DFT results

* alpha-silver aluminate, biaxial ε∥ = +0.8%, (10-10) plane: HSE06 hybrid DFT energy relative to the unstrained cell 1.861 meV/atom, mean in-plane stress, positive in tension 3.326 GPa
* SnThK2SeS3 (Pm): r2SCAN+D3(BJ)-ATM calculated band gap 1.65 eV
* Al2SrC2 (P-3m1), biaxial ε∥ = +0.5%, (0001) plane: GGA-PBEsol lowest optical phonon at the zone centre (negative if imaginary) 143.7 cm⁻¹, mean lattice thermal conductivity at 300 K 18.90 W/(m K), lattice thermal conductivity across the c axis at 300 K 21.88 W/(m K), lattice thermal conductivity along the c axis at 300 K 12.94 W/(m K), mean lattice thermal conductivity at 300 K with a single isotope of each element 19.06 W/(m K)
* MgCuIn (F-43m): PET-OMat-S (machine-learned potential) volume 20.5 Å³ per atom
* mercury peroxide (HgO2) (Pa-3): r2SCAN meta-GGA volume 13.8 Å³ per atom [experiment: HgO2 (Pbca): volume = 14.62 Å³/atom (diffraction)]
* Al3Fe3Pt2RuTi3 (Imm2): PET-OMat-S (machine-learned potential) transverse speed of sound in a polycrystal 3.250 km/s, elastic Debye temperature 452.9 K
* AuAlS2 (I-42d): PBEsol+U mean electron effective mass 0.14 electron masses
* CsC2N2Br (R-3m): r2SCAN meta-GGA volume 34.0 Å³ per atom
* AgBa2As (R-3m): DFT-LDA lowest optical phonon at the zone centre (negative if imaginary) 65.85 cm⁻¹
* GaAu2Ti (Fm-3m): GGA-PBEsol (remark: doubtful: the average over energy may be far from the value at the Fermi level itself, and can even change the other way) density of states within about 0.2 eV of the Fermi level 0.571 states/eV per atom
* Al3ZnSr2 (Cm): GGA-PBEsol density of states within about 0.2 eV of the Fermi level 0.437 states/eV per atom, shear modulus (Hill average) 33.39 GPa, Young's modulus (Hill average) 80.77 GPa, Drude plasma energy (mean over directions) 3.267 eV, resistivity times mean free path, ρλ (mean over directions) 23.18 10⁻¹⁶ Ω m², Poisson's ratio (Hill average) 0.209
* SnInCu10 (C2/m), biaxial ε∥ = -2.4%, (010) plane: OFR2 calculated band gap 0.00 eV